Simulation summary

## Hf0.5Zr0.5S3 [P21/m], random alloy
HSE06 results
calculated band gap with spin-orbit coupling: 1.96 eV
calculated least direct gap: 2.03 eV
calculated gap bowing: 0.05 eV

## monoclinic ordered W0.5Mo0.5Te2 [Cm]
r2SCAN+rVV10 results
calculated band gap with spin-orbit coupling: 0.00 eV

## rhombohedral LiPu3Br8 (lithium plutonium bromide) [R-3m]
r2SCAN+rVV10 results
calculated band gap with spin-orbit coupling: 0.00 eV

## Ca4BiSbO [I4/mmm], disordered solid solution
HSE06 results
calculated band gap with spin-orbit coupling: 1.10 eV
calculated least direct gap: 1.78 eV
calculated gap bowing: 0.02 eV
bowing with spin-orbit coupling: 0.15 eV

## CaLuAlO4 [Pnma], disordered solid solution
HSE06 results
calculated band gap with spin-orbit coupling: 5.48 eV
calculated gap bowing: 1.52 eV
bowing with spin-orbit coupling: 1.86 eV

## (In0.25Ga0.75)2O3 [R-3c], disordered solid solution
HSE06 results
calculated band gap with spin-orbit coupling: 3.82 eV
calculated least direct gap: 4.09 eV
calculated gap bowing: 1.76 eV
experimental value: In0.5Ga1.5O3 (alloy): band gap 4.55 eV (PLD film); In0.5Ga1.5O3 (alloy, monoclinic beta-Ga2O3 type (dominant), C2/m): band gap 4.55 eV (film)

## B0.923Ga0.077N [F-43m], disordered solid solution
HSE06 results
calculated band gap with spin-orbit coupling: 5.57 eV
calculated gap bowing: 1.74 eV

## Cu2CdSiSe3.583S0.417 [Pmn2_1], disordered solid solution
HSE06 results
calculated band gap with spin-orbit coupling: 1.63 eV
calculated gap bowing: 0.07 eV

## Zn(Al0.625Ga0.375)2O4 [Fd-3m], disordered solid solution
HSE06 results
calculated band gap with spin-orbit coupling: 5.37 eV
calculated gap bowing: 0.45 eV

## Sr0.371Ba0.629O2 [I4/mmm], disordered solid solution
HSE06 results
calculated band gap with spin-orbit coupling: 4.26 eV
calculated gap bowing: -0.56 eV

## InGaN (50% In) [P6_3mc], disordered solid solution
HSE06 results
calculated band gap with spin-orbit coupling: 1.65 eV
calculated gap bowing: 1.16 eV
experimental value: In0.5Ga0.5N (alloy, wurtzite, P63mc): band gap 1.75 eV (film, 295 K, optical absorption)

## AgGa(Te0.375S0.625)2 [I-42d], disordered solid solution
HSE06 results
calculated band gap with spin-orbit coupling: 1.40 eV

## Ba0.75Sr1.25SiO4 [Pnma], random alloy
HSE06 results
calculated band gap with spin-orbit coupling: 6.30 eV
calculated gap bowing: 0.05 eV

## Cd0.367Mg0.633CN2 [R-3m], disordered solid solution
HSE06 results
calculated band gap with spin-orbit coupling: 4.21 eV

## Ba0.095Pb0.905TiO3 [P4mm], disordered solid solution
HSE06 results
calculated band gap with spin-orbit coupling: 3.11 eV
least direct gap at the points calculated: 4.09 eV
calculated gap bowing: 0.90 eV

## B0.933Ga0.067P [P6_3mc], disordered solid solution
HSE06 results
calculated band gap with spin-orbit coupling: 1.73 eV
least direct gap at the points calculated: 4.17 eV
calculated gap bowing: 0.85 eV

## SrHf0.5Zr0.5O3 [I4/mcm], disordered solid solution
HSE06 results
remark: The cell didn't keep the structure that is given, since the atoms of one kind of site moved 0.35 Å together, so its values are those of a distorted form
calculated band gap with spin-orbit coupling: 5.41 eV
calculated least direct gap: 5.70 eV

## PbZr0.75Hf0.25O3 [Pbam], random alloy
HSE06 results
calculated band gap with spin-orbit coupling: 3.55 eV
calculated gap bowing: -0.01 eV

## BaY0.5La1.5PdO5 [P4/mbm], random alloy
HSE06 results
calculated band gap with spin-orbit coupling: 4.15 eV
calculated least direct gap: 4.34 eV
calculated gap bowing: 0.22 eV

## Ba2Mg0.25Zn0.75TeO6 [Fm-3m], disordered solid solution
HSE06 results
calculated band gap with spin-orbit coupling: 2.90 eV
calculated gap bowing: 0.28 eV

## rhombohedral ordered Hf0.75Ti0.25N [R-3m]
r²SCAN results
calculated band gap with spin-orbit coupling: 0.00 eV

## GeSSe (10.4% Se) [Pnma], disordered solid solution
HSE06 results
calculated band gap with spin-orbit coupling: 1.64 eV
calculated least direct gap: 1.66 eV
calculated gap bowing: 0.09 eV

## orthorhombic MgNi2Bi4 intermetallic [Cmcm]
r2SCAN+rVV10 results
calculated band gap with spin-orbit coupling: 0.00 eV

## CuAl0.5In0.5S2 [I-42d], disordered solid solution
HSE06 results
calculated band gap with spin-orbit coupling: 1.92 eV
calculated gap bowing: 0.96 eV